Calculated properties

Mg2ZrCu4Ge in P4/mmm, no. 123
functional: rVV10
energy of formation: -0.1 eV/atom

ordered W0.75Mo0.25STe in P3m1, no. 156, -3% biaxial strain in the (0001) plane, other dimensions held
functional: rVV10
energy relative to the unstrained cell: 26.86 meV/atom
mean in-plane stress, positive in tension: -6.868 GPa

MnPd2PtO6 in Cmmm, +1.5% biaxial strain in the (001) plane
functional: DFT-HSE06
density of states within about 0.2 eV of the Fermi level: 0.024 states/eV per atom
spin polarisation near the Fermi level: 6.85 %
largest spin moment on one atom: 4.461 μB
energy relative to the unstrained cell: 6.442 meV/atom
mean in-plane stress, positive in tension: 6.117 GPa

Zn4InGaO7 in P6_3/mmc, no. 194, -1.2% biaxial strain in the (0001) plane
functional: DFT-r2SCAN
lattice constant a: 3.240 Å
lattice constant c: 33.18 Å
density: 6.146 g/cm³
mean distance to the nearest neighbour: 1.967 Å
shortest distance from Zn to its first shell of neighbours: 1.958 Å
longest distance from Zn to its first shell of neighbours: 1.977 Å
experiment: unstrained Zn4InGaO7 (P63/mmc): a = 3.285, c = 32.906 Å (single crystal, single-crystal XRD)

SrAuCuSi2 in F222, no. 22
functional: HSE12s
volume: 19 Å³/atom

Mg3CdTe2S2 in Cmm2
functional: DFT-PBEsol
hole mass (harmonic mean over directions): 0.478 m_e
shear modulus (Hill average): 14.29 GPa
Young's modulus (Hill average): 38.83 GPa
highest zone-centre vibration of the computed cell: 312.3 cm⁻¹
energy of mixing from Mg3CdTe4 and Mg3CdS4 in the P-43m structure: 42.32 meV/atom
Poisson's ratio (Hill average): 0.359

SnCuP in P-62m, no. 189
functional: DFT-PBEsol
volume: 17 Å³/atom

GaScInN3 in P2/m, no. 10
functional: DFT-HSE06
volume: 11 Å³/atom

α-MgCl2 in R-3m, +5.4% shear strain between [1-100] and [11-20]
functional: PBEsol+D3
remark: without LO-TO splitting
top optical phonon: 363 cm-1

ordered Cd0.25Zn0.75Te in R3m, no. 160, +4.5% uniaxial strain along [11-20], other dimensions held
functional: DFT-HSE06
calculated band gap: 1.7 eV

La5NaS8 in I-4, no. 82
functional: DFT-PBEsol
energy of formation: -2.2 eV/atom

Sc2ZrGa in P4/mmm
functional: SevenNet-l3i5 (machine-learned potential)
shear modulus (Hill average): 20.06 GPa
Young's modulus (Hill average): 53.74 GPa
elastic constant C11: 91.15 GPa
elastic constant C12: 40.43 GPa
elastic constant C13: 44.89 GPa
elastic constant C33: 65.78 GPa

V2IrC in R3m, +1% uniaxial strain along [11-20]
functional: PET-OMat-S (machine-learned potential)
volume: 12 Å³/atom

YZnNiPb2 in I-4m2, no. 119
functional: PBEsol+DMFT
largest lasting moment of a d shell in the paramagnet: 0.042 μB
largest instantaneous moment of a d shell: 0.930 μB
mass enhancement of the quasiparticles: 1.154

Sr2SnPbSi in Pm, no. 6, -1.2% biaxial strain in the (010) plane
functional: DFT-HSE06
density of states within about 0.2 eV of the Fermi level: 0.285 states/eV per atom
energy relative to the unstrained cell: 2.854 meV/atom
mean in-plane stress, positive in tension: -1.224 GPa

TiMo3S6Te2 in P3m1
functional: HSE06+D3(BJ)
elastic constant C33: 81.55 GPa
elastic constant C44: 20.46 GPa
Poisson's ratio (Hill average): 0.228

Ag2MgGeTe4 in I-4
functional: DFT-r2SCAN
energy of formation: -0.3 eV/atom

Ba2Ag in I4/mcm, no. 140, on the lattice of Ca2Ag
functional: DFT-HSE06
remark: without LO-TO splitting
top optical phonon: 132 cm-1

AgCuAl2 in R3m, no. 160
functional: AM05
remark: doubtful
mean Fermi velocity: 7.668 10⁵ m/s

Ti2TaGe6 in C222
functional: PET-MAD-S 1.6 (machine-learned potential)
energy of formation: -0.3 eV/atom

Zr2Ru3PdSi3 in Amm2, no. 38
functional: MACE-MPA-0 (machine-learned potential)
remark: without LO-TO splitting
top optical phonon: 380 cm-1

Mg4S3O5 in R3, no. 146
functional: DFT (LDA)
remark: doubtful: it includes the strain energy of another functional's geometry
energy of mixing from MgO2 and MgS2 in the Pa-3 structure: 30.72 meV/atom

ZrPt2S3Se3 in P3m1, no. 156
functional: r²SCAN+D3(BJ)
lattice constant a: 3.657 Å
lattice constant c: 16.58 Å
density: 7.040 g/cm³
mean distance to the nearest neighbour: 2.494 Å

cubic antiperovskite Ca3GeO in Pm-3m
functional: DFT-PBEsol
volume: 20 Å³/atom
experiment: volume = 21.14 Å³/atom (diffraction)

RuGa2 in Fddd, no. 70, +1.5% biaxial strain in the (001) plane
functional: PBEsol on HSE06 bands + SOC
electron mobility at 300 K (mean over directions): 12.36 cm²/(V s)
electron mobility at 300 K (in the strained plane, on average): 11.06 cm²/(V s)
electron mobility at 300 K (normal to the strained plane): 14.96 cm²/(V s)
hole mobility at 300 K (mean over directions): 588.3 cm²/(V s)
hole mobility at 300 K (in the strained plane, on average): 596.5 cm²/(V s)
hole mobility at 300 K (normal to the strained plane): 572.1 cm²/(V s)
experiment: RuGa2 (Fddd): hole mobility = 129 cm²/(V s) (polycrystal, 95% dense, 1.1e+18 carriers per cm³, 300 K, Hall mobility, Hall effect)

TiMoPt6 in P4/mmm, no. 123
functional: vdW-DF-cx
calculated band gap: 0.0 eV

InAl5As3P3 in P3m1, no. 156, -2% biaxial strain in the (0001) plane
functional: DFT-r2SCAN
volume: 22 Å³/atom

BaSr2Bi2 in P-3m1
functional: mTASK
mean electron mass: 0.71 m_e

BaHfBi2O8 in C2/m, no. 12
functional: DFT-PBEsol
remark: doubtful: two programs disagree under PBEsol
calculated band gap: 0.4 eV

ordered CdSe0.125Te0.875 in P-4m2, no. 115
functional: DFT-PBEsol
elastic Debye temperature: 162.7 K

ZrPdNiSi2 in I-4m2, no. 119
functional: MS-PBEl
density of states within about 0.2 eV of the Fermi level: 0.573 states/eV per atom

TaVWSi6 in Fmm2, no. 42
functional: DFT-r2SCAN
density of states within about 0.2 eV of the Fermi level: 0.284 states/eV per atom